Computed values

Compound & Space group & System & Functional & Remark & Result & experiment \\
\hline
orthorhombic BaGeO$_3$ & - & - & DFT-HSE06 & - & computed band gap E$_g$ 5.5 eV & - \\
orthorhombic Cs$_2$AgTaTe$_4$ & Fddd & neutral Te vacancy (V$_{Te}$), Te-rich & r2SCAN+rVV10 & - & defect formation enthalpy ΔH$_f$ 3.0 eV & - \\
cubic SrSi$_2$ & P4$_3$32 & - & DFT-r2SCAN & - & ΔE$_f$ -0.4 eV per atom & SrSi2 (I41/amd): formation enthalpy = -120.9 kJ/mol, or -0.4177 eV/atom (298 K, Knudsen effusion mass spectrometry and weight loss) \\
CoV3O8 & Iba2 & - & r2SCAN+U & - & atomic volume 12 Å³ per atom & - \\
Cu3Si & P63/mmc & - & r2SCAN, harmonic & - & r2SCAN frequency of the lowest optical mode at Γ (negative values denote imaginary frequencies) 87 cm-1; r2SCAN wavenumber of the highest optical mode at Γ excluding the non-analytical term 305 cm-1; softest cell-doubling zone-boundary phonon in r2SCAN (imaginary frequencies given as negative) 67 cm-1; phonon ω$_{min}$ (r2SCAN, negative if imaginary, else 0) 0 cm-1; maximum phonon wavenumber at the r2SCAN level 310 cm-1; average phonon frequency (r2SCAN) 183 cm-1 & - \\
Sc6FeAs2 & P-62m & (10-10) surface & the study of a molecule's splitting in DFT (r2SCAN, on a path from the gas that only a learned potential relaxed) & on (10−10) & dissociative adsorption barrier of gas-phase H$_2$ (r2SCAN) 0 eV & - \\
orthorhombic Gd$_3$InSi & Cmmm & - & DFT-r2SCAN & - & magnetic moment per atom 4.8 μ_B/atom & - \\
hexagonal MnInO$_3$ & P6$_3$/mmc & - & DFT-r2SCAN & - & crystal density 6.27 g cm⁻³; decomposition energy ΔE$_d$ (compound minus competing phases) -4 meV/atom; cohesive energy 4.80 eV per atom & - \\
(100)-oriented rock-salt CaO surface & Fm-3m & - & DFT-r2SCAN & - & E$_{surf}$ 0.8 J/m2 & CaO (Fm-3m): mean surface energy = 1.31 J/m² (298 K, surface enthalpy) \\
DyMg2Cr3S8 & R-3m & - & r2SCAN+rVV10 & - & atomic volume 20 Å³ per atom & - \\
(101)-oriented orthorhombic ZrMoMn surface & Imma & - & DFT-r2SCAN & - & E$_{surf}$ 2.3 J/m2 & - \\
Fe3Co4Al & P4/mmm & - & DFT-r2SCAN & - & ΔE$_f$ -0.3 eV per atom & - \\
cubic Nd$_3$ZnN & Pm-3m & - & DFT-r2SCAN & - & K$_0$ 76 GPa & - \\
rhombohedral Zr$_2$PTe$_2$ & R-3m & - & r2SCAN+D4 & - & exfoliation energy per unit area 17.21 meV/Å² & - \\
(001)-oriented tetragonal Ca$_3$SnSe$_4$ surface & P4/mmm & - & r2SCAN+rVV10 & from the mean of two faces 1.2 eV apart; about 0.5 eV less on a face of like energy & semi-local DFT electron affinity (EA) 3.37 eV; semilocal ionization energy 3.86 eV & - \\
CuGa2AsTe2 & I-4m2 & - & r2SCAN+rVV10 & - & atomic volume 25 Å³ per atom & - \\
monoclinic Sr$_2$PbTeO$_6$ & C2/m & - & DFT-HSE06 & - & ΔE$_f$ -1.9 eV per atom & - \\
tetragonal MgInGaS$_4$ & P4$_1$22 & - & r2SCAN+rVV10 & - & magnetic moment per atom 0.0 μ_B/atom & - \\
monoclinic Tl$_2$Mn$_3$F$_8$ & C2/m & - & r2SCAN+U & - & K$_0$ 38 GPa & - \\
(0001)-oriented hexagonal ScRu$_2$ surface & P6$_3$/mmc & - & r2SCAN+rVV10 & - & E$_{surf}$ 2.6 J/m2 & - \\
HfZr2Se6 & P-3m1 & - & G0W0 from r2SCAN (with r2SCAN's spin-orbit coupling added) & - & computed lowest direct energy gap at the G0W0 level including spin–orbit interaction 1.88 eV; computed minimum direct gap minus fundamental gap from G0W0 with spin-orbit coupling 0.76 eV & - \\
tetragonal BaGa$_3$Sn & I4mm & - & r2SCAN+rVV10 & - & atomic volume 24 Å³ per atom & - \\
Mg15MnS16 & Im-3m & - & r2SCANh & - & computed band gap E$_g$ 3.5 eV & - \\
LaSBr & Pbca & - & DFT-r2SCAN & - & crystal density 4.66 g cm⁻³; decomposition energy ΔE$_d$ (compound minus competing phases) -14 meV/atom; cohesive energy 5.19 eV per atom & density = 4.72 g/cm³ (CeSI type, orthorhombic, X-ray density) \\
chalcopyrite MgSnAs2 & I-42d & - & vdW-DF3-opt2 & - & computed direct gap E$_g$^dir 0.40 eV & - \\
(101)-oriented tetragonal ThCu$_4$Zn$_2$ surface & I4/mmm & - & DFT-r2SCAN & - & E$_{surf}$ 1.6 J/m2 & - \\
VSbO5 & C2/c & - & r2SCANh & - & magnetic moment per atom 0.0 μ_B/atom & - \\
(311)-oriented cubic Mg$_6$HfS$_8$ surface & Fm-3m & - & DFT-r2SCAN & - & E$_{surf}$ 0.8 J/m2 & - \\
(010)-oriented orthorhombic Sc$_7$Ga$_2$Te$_2$ surface & Imm2 & - & RPBE & - & H adsorption energy (RPBE) -1.13 eV & - \\
orthorhombic BaTm$_2$O$_4$ & Cmcm & Ca substitutional on Tm (Ca$_{Tm}$) & the study of a defect (r2SCAN, against HSE06's band edges, with one trapped carrier's self-interaction removed) & - & defect formation enthalpy at mid-gap E$_F$ under the growth conditions most favourable to the defect -0.16 eV & - \\
rhombohedral Rb$_2$LaIO$_6$ & R-3m & - & DFT-r2SCAN & - & crystal density 4.96 g cm⁻³; decomposition energy ΔE$_d$ (compound minus competing phases) 71 meV/atom; cohesive energy 4.14 eV per atom & - \\
monoclinic ScZr$_5$N$_6$ & C2/m & dilute-limit Au incorporation & DFT-r2SCAN & - & enthalpy of dissolution per Au atom 3.38 eV; ΔH$_{sol}$(Au) at saturation 3.38 eV; relaxation volume of the Au solute 4.2 Å^3 & - \\